Calculated properties

PBEsol gives the (11-20) surface of HgZn2S2Se (P3m1) (7.9 Å film) a theoretical band gap of 1.47 eV. HSE06 gives MgAuSb (F-43m, #216) a theoretical band gap of 0.00 eV. HSE06 gives a (110)-oriented film of La2AgCu (thickness ≈ 8 Å, Li substituted for the outermost Ag) a theoretical band gap of 0.00 eV. HSE06 gives CdSn3Te4(110) surface (P4/mmm, #123) (6.2 Å slab) (remark: doubtful) a theoretical band gap of 0.42 eV. In experiments on CdSn3Te4 (rock salt, Fm-3m), the optical gap is 0.8 eV (film, direct, optical transmittance). PBEsol+DMFT gives Mn6Al2GaB6 (C2/m, #12) a theoretical band gap of 0.00 eV. HSE06 predicts that V5Au (P2/m, #10) has a theoretical band gap of 0.00 eV. HSE06 gives a (100) film of Ti2Pd2Ag (about 15 Å thick (on the ordered crystal's own axes), with Au for the outermost Pd) a theoretical band gap of 0.00 eV. HSEsol predicts that an ultrathin sheet of ScPoBr (Pmmn, #59) (2L) has a theoretical band gap of 0.83 eV. HSE12s predicts that AgAuIn2Te8 (P-1) has a theoretical band gap of 0.00 eV. r2SCAN gives a (100)-oriented film of RhPdAs (approximately 8 Å thick, indexed in the ordered unit cell, with Co on the outermost Rh sites) a theoretical band gap of 0.00 eV. HSEsol predicts that a (010)-oriented film of ScAsTe (approximately 8 Å thick, indexed in the ordered unit cell, with Bi on the outermost As sites) has a theoretical band gap of 0.00 eV. r2SCAN gives the (001) surface of IrAsTe (P21/c) (9.3 Å film) a theoretical band gap of 0.24 eV. mBEEF gives ScHI2 (R3m, #160) a theoretical band gap of 2.38 eV. HSE06+D3 predicts that an ultrathin sheet of Bi2Sb4SeTe8 (Cm, #8) (2L) has a theoretical band gap of 0.82 eV. r2SCAN+rVV10 predicts that L21 TiCu2Al has a theoretical band gap of 0.00 eV. HISS predicts that La2NiS(001) surface (Cmcm, #63) (6.2 Å slab) has a theoretical band gap of 0.00 eV. r2SCAN gives Ta3C2(0001) surface (R-3c, #167) (9.9 Å slab) a theoretical band gap of 0.00 eV. sX-LDA gives Y2AuSi2(100) surface (P4/mbm, #127) (13.6 Å slab) a theoretical band gap of 0.00 eV. HSE06 predicts that Au3Sn2Sb2(110) surface (C2/m, #12) (4.0 Å slab) has a theoretical band gap of 0.00 eV. HSE06 gives tetragonal BaO2 a theoretical band gap of 3.72 eV. HSE06 gives monoclinic wolframite-type CuWO4(010) surface (5.5 Å slab) (remark: not the ground state) a theoretical band gap of 2.76 eV. As measured, bulk CuWO4 (triclinic, wolframite-related, P-1) has a band gap of 2.3 eV (300 K, optical absorption). HSE06+D3(BJ) predicts that Zr2TaS5Te (Cm) has a theoretical band gap of 0.00 eV. HSE06 predicts that Sc2PdAu(110) surface (P4/mmm, #123) (7.0 Å slab) has a theoretical band gap of 0.00 eV. HSE06 predicts that CsTaSBr4 (C2) has a theoretical band gap of 2.93 eV.